Computed values

| Compound | Space group | measured | Method | V/N [Å³/atom] |
|---|---|---|---|---|
| Sc4Ga3Si | Pmm2 | - | r2SCAN meta-GGA | 19 |
| tetragonal Ba1 Co2 Si2 | I4/mmm | - | r2SCAN meta-GGA | 19 |
| tetragonal Nb3 Ta4 W1 | P4/mmm | - | r2SCAN meta-GGA | 18 |
| MgAl2Ge2 | P-3m1 | - | r2SCAN meta-GGA | 20 |
| LaScPd2Ge2 | P-3m1 | - | r2SCAN meta-GGA | 20 |
| monoclinic ordered ZnSnSb0.5As1.5 | C2 | - | r²SCAN+rVV10 | 26 |
| AgAu3S2 | R-3m | - | r2SCAN meta-GGA | 24 |
| trigonal Bi4 Se7 Si1 | P-3m1 | - | r²SCAN+rVV10 | 28 |
| monoclinic Na4 S8 Sn3 | C2/c | - | r2SCAN meta-GGA | 24 |
| Fe12CoGe3 | Pm-3m | - | r2SCAN meta-GGA | 12 |
| wollastonite (CaSiO3) | P-1 | volume 13.26 Å³/atom (diffraction) | HSE06 hybrid DFT | 13 |
| monoclinic Ag2 O4 Si1 Zn1 | Pc | volume 12.98 Å³/atom (diffraction) | r²SCAN+rVV10 | 13 |